Simulation summary

monoclinic AgSnSbSe₃ [P2₁/m]
functional: r2SCAN+rVV10
volume: 25.9 Å³ per atom

Hf2ZrRu [P4/mmm]
functional: r2SCAN
volume: 19.7 Å³ per atom

trigonal Rb₂ZrAs₂S₆ [P3̄]
functional: r2SCAN+rVV10
volume: 26.9 Å³ per atom

orthorhombic uranium iridium germanide UIrGe [Pnma]
functional: r2SCAN
volume: 19.0 Å³ per atom

HfTaCN [R3m]
functional: r2SCAN
volume: 11.4 Å³ per atom

tetragonal intermetallic BaIn₆Sn₂ [P4/mmm]
functional: r2SCAN
volume: 29.6 Å³ per atom

monoclinic lanthanum gallium germanide La₂Ga₂Ge [C2/m]
functional: r2SCAN
volume: 25.4 Å³ per atom

orthorhombic intermetallic ScFeAl [Amm2]
functional: r2SCAN
volume: 16.2 Å³ per atom

trigonal strontium aluminum hafnium oxide Sr₃Al₂HfO₉ [P3̄m1]
functional: r2SCAN
volume: 11.9 Å³ per atom

cubic cesium sodium neptunium fluoride Cs₂NaNpF₆ [Fm3̄m]
functional: r2SCAN+U
volume: 19.6 Å³ per atom

Mg2Pd4CuSb [R-3m]
functional: r2SCAN
volume: 15.7 Å³ per atom

Sr3P3O10Cl [Pnma]
functional: r2SCAN
volume: 14.7 Å³ per atom
expt.: volume 14.64 Å³/atom (diffraction)

triclinic C₂₄H₂₄O₂S₆ [P1̄]
functional: r2SCAN+rVV10
volume: 10.5 Å³ per atom

tetragonal intermetallic V₅Mo₃ [P4/mmm]
functional: r2SCAN
volume: 14.0 Å³ per atom

tetragonal PuSbSe [P4/nmm]
functional: r2SCAN+rVV10
volume: 25.7 Å³ per atom

In3Ga2Sn4 [C2/c]
functional: r2SCAN
volume: 26.5 Å³ per atom